Computed values

crystal & space group & case & theory & remark & result & measured \\
\hline
ZrGa15Bi8P8 & No. 5 & - & r2SCAN+rVV10 & - & crystallographic density Dx 6.26 g/cc; formation energy with respect to competing phases 148 meV per atom; cohesive energy (E_coh) 3.31 eV per atom & - \\
KU2O6 & Fm-3m & - & r2SCAN meta-GGA & - & theoretical specific capacity for lithium insertion 43 mAh/g & - \\
V7O13 & No. 2 & - & r2SCAN meta-GGA & - & volume 9.9 A^3/atom & volume = 9.93 Å³/atom (diffraction) \\
Y12Co5Bi & Immm & neutral Y vacancy & r2SCAN meta-GGA & - & net moment change per monovacancy (ΔM_vac) 0.23 μ_B & - \\
Ca16MnSn15O48 & No. 2 & - & r2SCANh & the magnetic order is undecided & site magnetic moment (max.) 2.64 μ_B; saturation magnetization 0.04 T & - \\
wurtzite MgSe & - & - & r2SCAN meta-GGA & - & volume 26.3 A^3/atom & - \\
(0 1 0)-oriented NaGe3P3 surface & No. 26 & - & r2SCAN meta-GGA & - & IP 4.76 eV & - \\
YInSe3 & No. 160 & - & r2SCAN meta-GGA & - & ε_elec from r2SCAN 6.93 & - \\
Mg16Sn15O45(NO3) & No. 146 & - & r2SCANh & - & volume 11.1 A^3/atom & - \\
BaPd(SeO3)2 & No. 15 & - & r2SCAN+rVV10 & - & total magnetic moment per atom 0.00 Bohr magnetons per atom & - \\
HfNbN3 & Pnma & - & HSE06 hybrid DFT & - & calculated smallest direct gap 0.50 eV; bandgap calculated with spin–orbit coupling (SOC) 0.52 eV; crystallographic density Dx 9.92 g/cc; formation energy with respect to competing phases 83 meV per atom & - \\
Mg6PtAg5 & Cmmm & - & r2SCAN meta-GGA & - & total magnetic moment per atom 0.00 Bohr magnetons per atom & - \\